According to DFT (r2SCAN), Rb2SeBr4 (space group I4/mmm) has a harmonic mean of the directional hole effective masses of 5.400 m0.
At the r²SCAN+D3(BJ) level, gamma-gallium selenide (uniaxial [1-100] strain of +1.6%) shows a ΔE vs. the undeformed cell of 1.810 meV/atom and a σ_uniaxial (tensile > 0) of 1.523 GPa.
According to RPA@r²SCAN, CaCdH2O2F2 (space group Pm) has a heat of formation of -2.22 eV atom⁻¹.
According to DFT (r2SCAN), ordered GaP0.75Sb0.25 (space group P-43m) has a lowest ω_opt(Γ) (< 0 if imaginary) of 87.20 cm⁻¹, a lattice thermal conductivity at 300 K, averaged over x, y and z of 35.08 W/m-K and an orientation-averaged phonon thermal conductivity at 300 K for isotopically pure material of 36.55 W/m-K.
According to DFT (LDA), ordered In0.5Al0.5BP2 (space group Pm) has a mean atomic volume of 16.5 Å3/atom.
According to optPBE-vdW, Mo2IrNi (space group I4/mmm) has an electronic density of states near the Fermi level (within about 0.2 eV) of 0.998 states/eV per atom and an average band velocity magnitude at EF of 3.177 10⁵ m/s.
According to DFT (r2SCAN), gallium tantalate (space group C2/m) has a mean atomic volume of 12.4 Å3/atom.
According to DFT (r2SCAN), Na5LiO6 (space group R32) has an electron band mass of 0.62 m0.
At the DFT (PBEsol) level, Nb2Au (space group P4/nmm) shows a mean atomic volume of 17.4 Å3/atom.
At the DFT (PBEsol) level, Ti3TaC (space group Pm-3m) shows a lowest ω_opt(Γ) (< 0 if imaginary) of 160.8 cm⁻¹.
At the DFT (r2SCAN) level, calcium metavanadate (space group C2/m) shows a lowest ω_opt(Γ) (< 0 if imaginary) of 113.1 cm⁻¹, an orientationally averaged electronic relative permittivity εr,∞ of 3.743 and a polarization-averaged long-wavelength refractive index of 1.935.
At the DFT (r2SCAN) level, TiIrGe (space group P-6m2) (uniaxial [0001] strain of +0.75%) shows an a-axis lattice constant of 4.250 angstrom, a c-axis lattice parameter of 2.887 angstrom, a D_calc of 11.50 g/cm^3, a mean nearest-neighbour distance of 2.584 angstrom, a shortest center-to-vertex distance in the Ti coordination polyhedron of 2.847 angstrom and a d_max from Ti to its first coordination shell of 2.887 angstrom.
According to DFT (r2SCAN), Mo6IrAl (space group Pm-3) has an a-axis lattice constant of 4.959 angstrom, a D_calc of 10.82 g/cm^3 and a mean nearest-neighbour distance of 2.531 angstrom.
According to hybrid DFT (HSE06), Ba5Ta4O15 (space group P-3m1) has a computed energy band gap of 4.65 eV. When Ba5Ta4O15 (P-3m1) is measured, the optical gap is 3.97 eV (hexagonal layered perovskite, powder, 298 K, UV-vis diffuse reflectance).
At the hybrid DFT (HSE06) level, orthorhombic tridymite (silica) (space group C222_1) (+1% biaxial strain parallel to (001)) shows a mean atomic volume of 15.8 Å3/atom. As measured, unstrained SiO2 (C2221) has a volume of 15.08 Å³/atom (diffraction).
At the DFT (r2SCAN) level, Pb5SnS2Te4 (space group Pm) (-3.6% biaxial strain in the (100) plane, other dimensions held) shows a mean nearest-neighbour distance of 2.999 angstrom, a shortest center-to-vertex distance in the Pb coordination polyhedron of 2.941 angstrom and a d_max from Pb to its first coordination shell of 3.319 angstrom.